First-principles data

Mg<sub>2</sub>MnPI<sub>3</sub> [No. 25]
functional: r²SCAN
calculated E<sub>gap</sub>: 1.27 eV

Ta<sub>3</sub>NbO<sub>8</sub> [No. 5]
functional: r²SCAN
calculated E<sub>gap</sub>: 0.20 eV

Na<sub>3</sub>LuBr<sub>6</sub> [No. 163]
functional: PBE
calculated E<sub>gap</sub>: 4.42 eV

Bi2NiO6 [P42/mnm]
functional: r²SCAN+U
density: 8.38 g cm⁻³
energy above the lowest-energy combination of other phases: 10 meV per atom

Ni<sub>4</sub>MnO<sub>8</sub> [No. 1]
functional: r²SCAN+U
density: 5.21 g cm⁻³
energy above the lowest-energy combination of other phases: 110 meV per atom

ZrMn<sub>6</sub>Ga<sub>2</sub>Ge<sub>4</sub> [No. 191], double counting: fixed, kelvin: 600
functional: PBEsol+DMFT at 600 K with a fixed double counting, paramagnetic
energy gap from paramagnetic DMFT: 0.0 eV
maximum persistent local moment μ<sub>loc</sub> (one Cartesian component, paramagnetic DMFT): 1.9 μB
max. local √⟨m_z²⟩ (DMFT): 2.65 μB

double perovskite Ba<sub>2</sub>MgTeO<sub>6</sub>
functional: G0W0@r²SCAN (with r²SCAN's spin-orbit coupling added)
minimum vertical band gap from one-shot GW with spin-orbit coupling: 4.73 eV
calculated difference between the direct and fundamental band gaps (G0W0+SOC): 0.00 eV

BaZrTe<sub>3</sub> [No. 62]
functional: r²SCAN+rVV10
volume per atom: 33.5 Å3/atom

Rb<sub>2</sub>Hg<sub>2</sub>PdCl<sub>8</sub> [No. 12]
functional: PBE
volume per atom: 31.6 Å3/atom
observed: volume 27.85 Å³/atom (diffraction)

CaLaI<sub>4</sub> [No. 74], spin polarization neglected
functional: r²SCAN+rVV10
calculated E<sub>gap</sub>: 0.00 eV

BiInS<sub>3</sub> [No. 62]
functional: r²SCAN+rVV10
ΔH<sub>f</sub>: -0.54 eV/atom

Cs<sub>2</sub>FeF<sub>6</sub> [No. 139]
functional: PBE
maximum local magnetic moment: 2.99 μB
spontaneous magnetization: 0.24 T
energy change from FM to the most stable non-FM ordering: 0.0 meV per magnetic atom

FeCrBr<sub>4</sub> [No. 7]
functional: r²SCAN+U+rVV10
volume per atom: 26.1 Å3/atom

AgInS2 [R-3m]
functional: r²SCAN
ΔH<sub>f</sub>: -0.53 eV/atom

rutile tungsten dioxide
functional: r²SCAN
density: 10.86 g cm⁻³
energy above the lowest-energy combination of other phases: 88 meV per atom
Fermi-level density of states: 0.26 per eV per atom
observed: WO2 (monoclinic, P21/c): density 10.8 g/cm³ (298 K)

NaLiZnS<sub>2</sub> [No. 156]
functional: HSE06
calculated E<sub>gap</sub>: 3.11 eV
observed: NaLiZnS2 (alloy, P-3m1): band gap 3.41 eV (UV-Vis transmission)